First-principles data

According to SevenNet-0 (machine-learned potential), LuYAl2O6 [P4/mmm, tetragonal] has an enthalpy of formation of -3.20 eV/atom.
According to MS2, a sheet of TaWTe4 (-2% biaxial strain in its plane) has a work function φ of 4.94 eV.
According to PBE, hexagonal WC [P-6m2] (on the lattice of WN) has a DOS within ~0.2 eV of E<sub>F</sub> of 0.128 states/eV per atom.
At the MACE-MPA-0 (machine-learned potential) level, TiRuCN [P6<sub>3</sub>mc, #186] shows an enthalpy of formation of -0.34 eV/atom.
According to r2SCAN, PdNi<sub>3</sub>Si<sub>4</sub> (palladium nickel silicide) [Pm, #6] has a DOS within ~0.2 eV of E<sub>F</sub> of 0.244 states/eV per atom.
According to r2SCAN+rVV10, Ag [Fm-3m] has a cell volume per atom of 17.0 Å3/atom. In the lab, Ag (Fm-3m) shows a volume of 17.05 Å³/atom (293 K, diffraction).
According to HSE03, In<sub>4</sub>Se<sub>3</sub> (tetraindium triselenide) [Pnnm, #58] ((001) biaxial strain, ε = +1.2%) (remark: doubtful: the step to a band edge, which was taken from another method's bands, may not hold here) has a calculated smallest direct gap of 0.271 eV. As measured, unstrained In4Se3 (Pnnm) has a band gap of 0.65 eV (approximate).
According to PBE, a 2D sheet of Mo<sub>2</sub>WNbS<sub>5</sub>Se<sub>3</sub> (ε<sub>biax</sub> = +1% in plane) (remark: doubtful) has a work function φ of 5.61 eV.